Calculated properties

Compound  Space group  Theory  Result  experiment
Sr4Bi2O9  P21/c, #14  r²SCAN  shear modulus 51.0 GPa; Young's modulus 132 GPa; Poisson ratio 0.29; density 6.55 g/cm³; hydrostatic bulk modulus 105 GPa; universal anisotropy index 0.21  -
Y8Si3PTe4  R-3m, #166  r2SCAN+rVV10  permittivity at 633 nm (ε1) 6.4; permittivity at 633 nm (ε2) 11  -
La5Ru3Ge2  I213, #199  r²SCAN  shear modulus 24.3 GPa; Young's modulus 66.1 GPa; Poisson ratio 0.36; density 7.85 g/cm³; hydrostatic bulk modulus 79.0 GPa; universal anisotropy index 0.27  -
BaFeGe2  C2/m  r²SCAN  volume 23.2 Å³ per atom  -
C9H14Cl2OTi  P21, #4  r2SCAN+rVV10  electron density of states mass 12 m_e; effective density of conduction states at 300 K 1.1e+21 per cm³; distance to the next conduction band 0.00 eV; hole mass 9.7 m_e; hole density of states mass 8.2 m_e; effective density of valence states at 300 K 5.9e+20 per cm³  -
CaMgGa4  Immm, #71  r²SCAN  permittivity at 633 nm (ε1) 6.3; permittivity at 633 nm (ε2) 46  -
FePt3  Pmmn, #59  r²SCAN  volume 14.7 Å³ per atom  FePt3 (Pm-3m): volume 14.42 Å³/atom (diffraction)
Ba2Au6Ge  P-3m1, #164  r²SCAN  field gradient Vzz (Ba) -3.86 ×10²¹ V/m²; field gradient's asymmetry (Ba) 0.00; quadrupole coupling size (Ba) 22.0 MHz; highest NQR line (Ba) 11.0 MHz; field gradient Vzz (Ge) 3.35 ×10²¹ V/m²; field gradient's asymmetry (Ge) 0.00  -